Task: estimate the GGA-PBEsol result for Na2Li4AsSb (Pmm2).
Answer: volume 20.3 Å^3/atom

Task: estimate the MS2 result for BiYO2I2 (P4mm) (under biaxial strain of +2% in the (001) plane).
Answer: computed minimum direct band gap 2.297 eV

Q: What does DFT-LDA give for ScInCdAl (Pmmm) (remark: doubtful: it includes the strain energy of another functional's geometry)?
A: The enthalpy of formation is -0.39 eV/atom.

Task: estimate the GGA-PBEsol result for Ca2In2I5Cl (Amm2).
Answer: CBM effective mass 0.50 m_0

Task: estimate the HSEsol result for SnCd3Se4 (I-42m) (-1% [100] uniaxial strain).
Answer: computed E_gap 1.50 eV

Task: estimate the rev-vdW-DF2 result for lanthanum oxide iodide (LaOI) (P4/nmm).
Answer: volume 26.1 Å^3/atom
In experiments on it, the volume is 26.12 Å³/atom (diffraction).

Task: estimate the rev-vdW-DF2 result for ZnPt2Rh (Cmmm).
Answer: density of states within about 0.2 eV of the Fermi energy 0.797 states/eV per atom, average Fermi velocity 4.982 10⁵ m/s, Hill shear modulus 97.36 GPa, Young's modulus (Voigt–Reuss–Hill average) 255.7 GPa, Voigt-Reuss-Hill Poisson ratio ν_VRH 0.313 and longitudinal sound velocity v_l (polycrystalline) 4.748 km s⁻¹

Task: estimate the GGA-PBEsol result for Zr2Ti2Ru (R-3m).
Answer: enthalpy of formation -0.31 eV/atom

Task: estimate the DD-RSH-CAM result for Ti2Mg2SrO7 (Imm2).
Answer: computed E_gap 5.20 eV

Task: estimate the HSE06 hybrid DFT result for Be2FrBO3F2 (R32) (under biaxial strain of +2% in the (0001) plane).
Answer: computed E_gap 7.39 eV

Q: What does HSE06 hybrid DFT give for MnHgSe2 (R3m) (remark: not the ground state)?
A: The magnetic moment per atom is 1.25 μ_B/atom.

Q: What does r2SCAN meta-GGA give for IrRuYSi2 (I-4m2)?
A: The volume is 16.4 Å^3/atom.

Task: estimate the MACE-MPA-0+D3(BJ) (machine-learned potential) result for Li3NaCl3Br (Pm-3m).
Answer: enthalpy of formation -1.96 eV/atom

Task: estimate the SOGGA result for Mg2Ca2Sr2Sb3As (Cm).
Answer: enthalpy of formation -0.92 eV/atom

Q: What does MACE-MPA-0+D3(BJ) (machine-learned potential) give for Hf3TeS2H3Br3 (Cm)?
A: The compression modulus is 58 GPa.

Q: What does r²SCAN+D3(BJ) give for Bi2In2Se5 (P-3m1) (-4.5% (0001) biaxial strain, out-of-plane dimension fixed)?
A: The lowest q = 0 optical phonon frequency ν_opt (minus sign if imaginary) is 33.68 1/cm.

Q: What does DFT-LDA give for Zn3PbS3Te (P3m1) (at the lattice parameters of HgZn3S3Te)?
A: The computed minimum direct band gap is 0.894 eV.

Task: estimate the GGA-PBEsol result for PtCo (P4/nmm) (at the lattice parameters of RuPt).
Answer: magnetic moment per atom 1.08 μ_B/atom
In the lab, unstrained PtCo (P4/mmm) shows a net moment of 1.2 μB/atom.

Task: estimate the r2SCAN meta-GGA result for PbNaSeI (R3m).
Answer: CBM effective mass 0.48 m_0

Task: estimate the rSCAN result for Cs3AgMoWO8 (P3m1) (remark: doubtful: it includes the strain energy of another functional's geometry).
Answer: enthalpy of formation -2.08 eV/atom

Task: estimate the GGA-PBEsol result for Hf2GeN (P63/mmc) (+2.4% biaxial strain in the (0001) plane).
Answer: volume 15.2 Å^3/atom

Task: estimate the r2SCAN meta-GGA result for Cu2BaO3 (Cmmm).
Answer: enthalpy of formation -1.46 eV/atom

Q: What does r2SCAN meta-GGA give for ZnPd3Ag2 (P4/mmm)?
A: The enthalpy of formation is -0.28 eV/atom.

Q: What does SCAN give for lithium niobate-type magnesium titanium trioxide (ε = -1.5% along [0001], all other strain components zero)?
A: The ΔE vs. the undeformed cell is 2.341 meV/atom and the σ_uniaxial (tensile > 0) is -4.543 GPa.